formula, space group, system, functional, remark, result, experiment
Fe4Mn3SnO12, C2/m, -, PBE+U, -, maximum local spin moment 4.280 μB, -
V2Fe7Pb4O17, P1, -, r2SCAN, -, maximum local spin moment 4.090 μB, -
cobaltous fluoride, P4₂/mnm, [100]–[001] shear strain: +2.25%, PBEsol, -, maximum local spin moment 2.683 μB; strain energy per atom 0.660 meV/atom; shear stress 0.837 GPa, "unstrained CoF2 (P42/mnm): ordered moment = 2.57 μB (for Co, at a low temperature)"
Al₁₂NiLu₄, Im3̄m, -, PBE, -, maximum local spin moment 0.000 μB, -
Cr₃SbF₁₂, Im3̄m, -, PBE+U, -, maximum local spin moment 2.930 μB, -
CdMnSeTe, Cm, -1.5% uniaxial strain along [100], r2SCAN, -, maximum local spin moment 4.160 μB, -
manganese(II) selenate, Cmcm, -, r2SCAN, not the ground state, maximum local spin moment 4.104 μB, "ordered moment = 4.76 μB (α, NiSO4 type, for Mn, 5 K, neutron diffraction)"
Ti₂ZnNiO₆, R3, "uniaxially strained by -3% along [11̄00], zero transverse strain", PBEsol, -, maximum local spin moment 1.477 μB; strain energy per atom 10.41 meV/atom; uniaxial normal stress (compression negative) -10.77 GPa, -
CrNbN2, R-3m, -, HSE06, -, maximum local spin moment 2.281 μB, -
Cr₂F₃Cl₃, -, "2D form, in-plane uniaxial ε = +2.4%, ⊥ shortest lattice translation", PBEsol, -, maximum local spin moment 2.719 μB; strain energy per atom 2.432 meV/atom; 2D uniaxial stress σ (positive in tension) 1.123 N/m, -
CoRb₆Ge₂O₈, P1̄, -, PBE+U, -, maximum local spin moment 2.660 μB, -
Mn₂CaO₃, P2₁/m, -, PBE+U, -, maximum local spin moment 4.490 μB, -
cubic double perovskite strontium nickel tungstate, -, (111)-plane biaxial strain: -1.6%, PBEsol, -, maximum local spin moment 1.602 μB; strain energy per atom 5.927 meV/atom; mean in-plane stress σ∥ (positive = tensile) -4.744 GPa, "unstrained Sr2NiWO6 (tetragonal B-site ordered double perovskite, I4/m): ordered moment = 1.9 μB (for Ni, 1.5 K, neutron powder diffraction)"
V₂Cd₂CaO₇, Cmc2₁, -, r2SCAN, -, maximum local spin moment 0.980 μB, -
spinel Ti₂MnO₄, -, -, PBE+U, -, maximum local spin moment 4.500 μB, -
cubic perovskite TlNiF3, Pm-3m, -, RPBE, -, maximum local spin moment 1.621 μB, -